Simulation summary

Within PBE, Ba2HfPbO6 in No. 123 is found to have an isotropic shear modulus μ (Hill approximation) of 78.41 GPa, a Hill Young's modulus EH of 195.2 GPa, a C11 of 251.9 GPa, a C12 of 68.09 GPa and a C13 of 67.08 GPa.
Hf3V2Al3 in No. 193 was studied in MACE-MPA-0 (machine-learned potential), where its isotropic shear modulus μ (Hill approximation) equals 41.75 GPa, its Hill Young's modulus EH equals 112.9 GPa, its C11 equals 200.7 GPa, its C12 equals 141.3 GPa, its C13 equals 71.66 GPa and its C33 equals 190.2 GPa.
Sr6CN2Se in No. 123 was studied in SevenNet-0 (machine-learned potential), where its isotropic shear modulus μ (Hill approximation) equals 26.18 GPa, its Hill Young's modulus EH equals 65.26 GPa, its C11 equals 87.80 GPa, its C12 equals 20.56 GPa, its C13 equals 18.77 GPa and its C33 equals 94.53 GPa.
WZ InP was studied in vdW-DF-cx, where its isotropic shear modulus μ (Hill approximation) equals 29.81 GPa, its Hill Young's modulus EH equals 77.19 GPa, its C11 equals 106.0 GPa, its C12 equals 46.17 GPa and its C13 equals 33.85 GPa. Measurements on InP (F-43m) find a shear modulus of 33 GPa and a Young's modulus of 95 GPa (polycrystal).
Pd4GeHf in No. 187 was studied in SevenNet-l3i5 (machine-learned potential), where its isotropic shear modulus μ (Hill approximation) equals 12.57 GPa, its Hill Young's modulus EH equals 36.67 GPa, its C11 equals 181.1 GPa, its C12 equals 171.9 GPa, its C13 equals 101.6 GPa and its C33 equals 211.7 GPa.
Within MACE-MPA-0 (machine-learned potential), ordered InP0.6As0.4 in No. 119 is found to have an isotropic shear modulus μ (Hill approximation) of 25.44 GPa, a Hill Young's modulus EH of 67.23 GPa, a C11 of 103.1 GPa, a C12 of 32.98 GPa, a C13 of 52.00 GPa and a C33 of 84.12 GPa.
TiC in No. 194 was studied in MACE-MPA-0 (machine-learned potential), where its isotropic shear modulus μ (Hill approximation) equals 95.22 GPa, its Hill Young's modulus EH equals 242.3 GPa, its C11 equals 260.1 GPa, its C12 equals 173.8 GPa, its C13 equals 63.69 GPa and its C33 equals 484.0 GPa. As measured, TiC (Fm-3m) has a shear modulus of 186 GPa (single crystal, 298 K). As measured, TiC (fcc, Fm-3m) has a Young's modulus of 470 GPa.
ordered AgIn0.5Ga0.5S2 in No. 82 was studied in r2SCAN, where its isotropic shear modulus μ (Hill approximation) equals 17.28 GPa, its Hill Young's modulus EH equals 47.52 GPa, its C11 equals 79.52 GPa, its C12 equals 56.54 GPa and its C13 equals 56.26 GPa.
Within SevenNet-l3i5 (machine-learned potential), ordered W0.5Mo0.5N in No. 25 is found to have an isotropic shear modulus μ (Hill approximation) of 84.52 GPa, a Hill Young's modulus EH of 234.2 GPa, a Poisson's ratio (Hill) of 0.385, a speed of sound (longitudinal, polycrystalline) of 6.069 km/s, a S-wave velocity of the polycrystalline material of 2.622 km/s and a Debye temperature from elastic constants of 404.1 K.
Within SevenNet-l3i5 (machine-learned potential), Zn3Ru2 in No. 213 is found to have an isotropic shear modulus μ (Hill approximation) of 24.08 GPa, a Hill Young's modulus EH of 67.92 GPa, a C11 of 152.3 GPa, a C12 of 113.4 GPa and a C44 of 27.76 GPa.
InAl2P2As in No. 119 was studied in GFN1-xTB (tight binding), where its isotropic shear modulus μ (Hill approximation) equals 27.59 GPa, its Hill Young's modulus EH equals 73.04 GPa, its C11 equals 112.1 GPa, its C12 equals 42.07 GPa, its C13 equals 58.14 GPa and its C33 equals 82.27 GPa.
Within PBEsol, Rb2AgInBr6 in No. 225 (remark: doubtful) is found to have an isotropic shear modulus μ (Hill approximation) of 8.24 GPa, a Hill Young's modulus EH of 22.55 GPa, a C11 of 39.90 GPa, a C12 of 23.13 GPa, a C44 of 8.14 GPa and a Poisson's ratio (Hill) of 0.369.
Within SevenNet-0 (machine-learned potential), AgNO3 in R3c is found to have an isotropic shear modulus μ (Hill approximation) of 5.19 GPa, a Hill Young's modulus EH of 14.87 GPa, a C11 of 56.44 GPa, a C12 of 45.27 GPa, a C13 of 31.00 GPa and a C33 of 32.70 GPa.
Ga3BP3Sb in Pmm2 was studied in PET-OMAD-S (machine-learned potential), where its isotropic shear modulus μ (Hill approximation) equals 45.90 GPa and its Hill Young's modulus EH equals 116.4 GPa.
Within PBEsol, wurtzite GaAs is found to have an isotropic shear modulus μ (Hill approximation) of 41.04 GPa, a Hill Young's modulus EH of 103.1 GPa and a relative energy vs. the sphalerite-type polymorph of 11.19 meV per atom. When GaAs (F-43m) is measured, the shear modulus is 46.6 GPa and the Young's modulus is 124 GPa.
Within PET-OMAD-S (machine-learned potential), Nb6WC2As5 in No. 156 is found to have an isotropic shear modulus μ (Hill approximation) of 109.8 GPa, a Hill Young's modulus EH of 277.1 GPa, a C11 of 286.5 GPa, a C12 of 109.1 GPa, a C13 of 146.9 GPa and a C33 of 402.8 GPa.
Within rigid-ion Morse (force field), ZnSiO3 in No. 62 is found to have an isotropic shear modulus μ (Hill approximation) of 117.1 GPa, a Hill Young's modulus EH of 302.6 GPa, a relative energy vs. the Cm polymorph of -53.38 meV per atom, a Poisson's ratio (Hill) of 0.292, a speed of sound (longitudinal, polycrystalline) of 8.524 km/s and a S-wave velocity of the polycrystalline material of 4.620 km/s.
LiGaSiO4 in No. 12 was studied in MACE-MPA-0 (machine-learned potential), where its isotropic shear modulus μ (Hill approximation) equals 68.57 GPa, its Hill Young's modulus EH equals 173.8 GPa, its Poisson's ratio (Hill) equals 0.268, its speed of sound (longitudinal, polycrystalline) equals 7.280 km/s, its S-wave velocity of the polycrystalline material equals 4.101 km/s and its Debye temperature from elastic constants equals 634.4 K.
Within SevenNet-0 (machine-learned potential), Sc2BiAlO6 in No. 146 is found to have an isotropic shear modulus μ (Hill approximation) of 70.13 GPa, a Hill Young's modulus EH of 180.4 GPa, a C11 of 271.6 GPa, a C12 of 126.8 GPa, a C13 of 81.74 GPa and a C33 of 182.1 GPa.
FePtNi2 in No. 51 was studied in EAM (force field), where its isotropic shear modulus μ (Hill approximation) equals 53.76 GPa, its Hill Young's modulus EH equals 146.8 GPa, its Poisson's ratio (Hill) equals 0.366, its speed of sound (longitudinal, polycrystalline) equals 4.400 km/s, its S-wave velocity of the polycrystalline material equals 2.024 km/s and its Debye temperature from elastic constants equals 299.5 K.
Within RPBE, anatase-type ZrO2 is found to have an isotropic shear modulus μ (Hill approximation) of 40.21 GPa, a Hill Young's modulus EH of 111.5 GPa, a ΔE relative to the rutile structure of -53.09 meV per atom, a Poisson's ratio (Hill) of 0.386 and a speed of sound (longitudinal, polycrystalline) of 6.875 km/s. In the lab, ZrO2 (monoclinic, P21/c) shows a shear modulus of 96.5 GPa. In the lab, ZrO2 (phase not stated) shows a Young's modulus of 210 GPa (approximate), a Poisson's ratio of 0.3 (engineering ceramic) and a longitudinal speed of sound of 7020 m/s (ceramic, sample density 5.70 g/cm3).
ordered Zr0.5Ti0.5O2 in No. 164 was studied in PBE+D3(BJ), where its isotropic shear modulus μ (Hill approximation) equals 37.73 GPa, its Hill Young's modulus EH equals 96.10 GPa, its C11 equals 335.8 GPa, its C12 equals 93.19 GPa and its C13 equals 9.97 GPa. When Zr0.5Ti0.5O2 (alloy, Pbcn) is measured, the Young's modulus is 161 GPa (impulse excitation on ceramics of several porosities).
TiTaRu2 in No. 123 was studied in PET-OMat-S (machine-learned potential), where its isotropic shear modulus μ (Hill approximation) equals 73.68 GPa, its Hill Young's modulus EH equals 199.3 GPa, its C11 equals 327.2 GPa, its C12 equals 153.7 GPa, its C13 equals 194.4 GPa and its C33 equals 288.6 GPa.
Within PET-OMat-S (machine-learned potential), Pt3PdSi4 in No. 6 is found to have an isotropic shear modulus μ (Hill approximation) of 48.92 GPa and a Hill Young's modulus EH of 133.7 GPa.